{"compound": "zinc-blende AlP", "space_group": "F-43m", "lab value": "band gap 2.42 eV (zincblende, 300 K, indirect)", "method": "HSE06@PBE", "computed band gap E_g [eV]": 2.31}
{"compound": "Ba4As3", "space_group": "I-43d, #220", "method": "PBEsol", "cell volume per atom [Å³ per atom]": 33.8}
{"compound": "Sc2InGaO6", "space_group": "P-6m2", "method": "SevenNet-0+D3(BJ) (machine-learned potential)", "min. optical phonon freq. at Γ (imag. as negative) [cm-1]": -126.8}
{"compound": "ordered MoSe0.25Te1.75", "space_group": "P3m1, #156", "system": "biaxially strained by +1.5% in the (0001) plane, cell otherwise fixed", "method": "rev-vdW-DF2", "remark": "doubtful: the gap is so narrow that the bands may be inverted", "hole effective mass (harmonic mean over directions) [m_e]": 1.305}
{"compound": "MgCuH3F", "space_group": "Amm2", "method": "PBEsol", "electronic DOS in a window of about ±0.2 eV centered on the Fermi energy [states/eV per atom]": 0.085, "shear modulus (VRH average) [GPa]": 14.51, "polycrystalline Young's modulus (Hill) [GPa]": 38.68}
{"compound": "TiPtSe2Te2", "space_group": "P-3m1", "system": "at 1 GPa", "method": "LDA", "net magnetization [Bohr magnetons per atom]": 0.02}
{"compound": "HfSSe", "space_group": "P3m1, #156", "method": "GW (G0W0@PBE)", "computed band gap E_g [eV]": 1.24}
{"compound": "Si2CGe", "space_group": "P-4m2, #115", "system": "biaxially strained by +2% in the (001) plane, cell otherwise fixed", "method": "PET-OMAD-S (machine-learned potential)", "remark": "without LO-TO splitting", "top zone-centre optical mode [cm-1]": 594}
{"compound": "hexagonal Ta5Si3", "space_group": "P63/mcm", "system": "+1% biaxial strain in the (0001) plane", "lab value": "unstrained Ta5Si3 (I4/mcm): volume 15.44 Å³/atom (diffraction)", "method": "PBE", "cell volume per atom [Å³ per atom]": 16.4}
{"compound": "Sr2TiSnO6", "space_group": "I4/m, #87", "system": "uniaxially strained by +3% along [110]", "method": "PBE", "c-axis lattice parameter [Å]": 8.049, "crystal density [g/cm3]": 5.512, "average distance from each atom to its closest neighbor [Å]": 2.122, "minimum distance from Sr to its nearest neighbors [Å]": 2.638, "distance from Sr to its farthest first-shell neighbor [Å]": 3.125, "average lateral strain [%]": -0.672}
{"compound": "Mo2Al", "space_group": "Fm-3m", "method": "EAM (force field)", "min. optical phonon freq. at Γ (imag. as negative) [cm-1]": 207.3}
{"compound": "Ge2N2O", "space_group": "Cmc21, #36", "system": "(001) biaxial strain, ε = +1.6%", "method": "GLLB-SC", "computed band gap E_g [eV]": 4.50}
{"compound": "ordered Cd0.5Zn0.5Te", "space_group": "P3m1, #156", "system": "uniaxial strain ∥ [1-100]: +1.6%, transverse dimensions constant", "method": "PBEsol", "hole effective mass (harmonic mean over directions) [m_e]": 0.175, "energy relative to the unstrained structure [meV per atom]": 1.404, "uniaxial tensile stress (negative in compression) [GPa]": 1.052}
{"compound": "aluminum nitride (AlN)", "system": "biaxially strained by +3.6% in the (0001) plane, cell otherwise fixed", "lab value": "unstrained AlN (2H, P63mc): band gap 6.2 eV (direct)", "method": "GW (G0W0@PBE)", "computed lowest direct band-gap energy E_dir [eV]": 4.942}
{"compound": "Cr2OSI2", "space_group": "Pmm2, #25", "method": "LDA", "largest single-site spin moment (m_max) [μ_B]": 2.619}
{"compound": "zinc-blende copper(I) chloride", "system": "starting from the zincblende phase", "lab value": "shear modulus 8.78 GPa (zincblende, Hill average from single-crystal stiffnesses, ultrasonic pulse), Young's modulus 24.8 GPa, Poisson's ratio 0.396 (zincblende, Hill average from single-crystal stiffnesses, ultrasonic pulse), longitudinal speed of sound 3.512 km/s (zincblende, Hill average from single-crystal stiffnesses, ultrasonic pulse)", "method": "PBEsol", "shear modulus (VRH average) [GPa]": 11.08, "polycrystalline Young's modulus (Hill) [GPa]": 31.40, "E − E_WZ [meV per atom]": -0.72, "ν (Hill average)": 0.417, "longitudinal wave velocity of the polycrystalline aggregate [km/s]": 4.192}
{"compound": "ordered Sc0.5Ga0.5N", "space_group": "R-3m, #166", "method": "r2SCAN", "static dielectric constant κ": 44.2}
{"compound": "FeCoPdRh", "space_group": "Pmmm, #47", "method": "PBEsol", "remark": "doubtful", "electronic DOS in a window of about ±0.2 eV centered on the Fermi energy [states/eV per atom]": 1.020}
{"compound": "B2 FeRh", "space_group": "Pm-3m", "lab value": "ordered moment 3.3 μB (CsCl type, for Fe, antiferromagnetic phase, neutron diffraction)", "method": "PBEsol", "C12 [GPa]": 195.2, "C44 [GPa]": 125.2, "largest single-site spin moment (m_max) [μ_B]": 3.118, "ν (Hill average)": 0.332, "longitudinal wave velocity of the polycrystalline aggregate [km/s]": 5.824, "speed of sound (shear waves, polycrystal) [km/s]": 2.921}
{"compound": "NbW2MoSe8", "space_group": "Pmm2, #25", "system": "uniaxial strain ∥ [001]: +3%, transverse dimensions constant", "method": "PBE+D3(BJ)", "remark": "doubtful", "electronic DOS in a window of about ±0.4 eV centered on the Fermi energy [states/eV per atom]": 0.263}
{"compound": "Ta2W3Ge5Si5", "space_group": "Cm, #8", "system": "uniaxial strain ∥ [010]: -3.6%, transverse dimensions constant", "method": "PBEsol", "average distance from each atom to its closest neighbor [Å]": 2.607, "minimum distance from Ta to its nearest neighbors [Å]": 2.601, "distance from Ta to its farthest first-shell neighbor [Å]": 2.728}
{"compound": "Li2BiPO6", "space_group": "R3, #146", "method": "MACE-MPA-0 (machine-learned potential)", "shear modulus (VRH average) [GPa]": 25.61, "polycrystalline Young's modulus (Hill) [GPa]": 67.33, "C11 [GPa]": 214.2, "C12 [GPa]": 93.01, "C13 [GPa]": -2.61, "C33 [GPa]": 68.67}
{"compound": "KSn2Cl5", "space_group": "I4/mcm, #140", "method": "PBE", "cell volume per atom [Å³ per atom]": 29.5}
{"compound": "Hf2S3Se", "space_group": "P3m1", "system": "-1.5% biaxial strain in the (0001) plane", "method": "PBE+D3(BJ)", "cell volume per atom [Å³ per atom]": 21.7}
{"compound": "NiSi2", "space_group": "Fm-3m", "method": "LDA", "C44 [GPa]": 78.73}
{"compound": "rock-salt SrS", "space_group": "Fm-3m", "system": "+2% uniaxial strain along [001]", "method": "LAK", "remark": "doubtful", "electron effective mass m* [m_e]": 0.44}
{"compound": "MgRuO3", "space_group": "R-3, #148", "method": "MACE-MPA-0 (machine-learned potential)", "remark": "doubtful: it relaxed to a cell whose proportions differ from the given one's by over 8%", "shear modulus (VRH average) [GPa]": 38.56, "polycrystalline Young's modulus (Hill) [GPa]": 105.6, "C11 [GPa]": 184.4, "C12 [GPa]": 125.3, "C13 [GPa]": 104.9, "C33 [GPa]": 177.6}
{"compound": "MoMn", "space_group": "Cmmm", "method": "PBEsol", "computed band gap E_g [eV]": 0.00}
{"compound": "InAlNSb", "space_group": "R3m, #160", "method": "SevenNet-0 (machine-learned potential)", "C11 [GPa]": 65.31, "C12 [GPa]": 50.53, "C13 [GPa]": 42.79, "C33 [GPa]": 70.43, "C44 [GPa]": -36.17}
{"compound": "PtPdSi2", "space_group": "P21/m", "method": "r2SCAN", "min. optical phonon freq. at Γ (imag. as negative) [cm-1]": 56.83}
{"compound": "Co2NiSi6", "space_group": "P-3m1, #164", "method": "PBE", "a-axis lattice constant [Å]": 3.800, "c-axis lattice parameter [Å]": 9.370, "crystal density [g/cm3]": 4.891, "average distance from each atom to its closest neighbor [Å]": 2.310, "minimum distance from Si to its nearest neighbors [Å]": 2.291, "distance from Si to its farthest first-shell neighbor [Å]": 2.693}
{"compound": "4H-germanium", "system": "(0001) biaxial strain, ε = +1.2%", "lab value": "unstrained Ge (Fd-3m): volume 22.64 Å³/atom (298 K, diffraction)", "method": "RPBE", "cell volume per atom [Å³ per atom]": 25.0}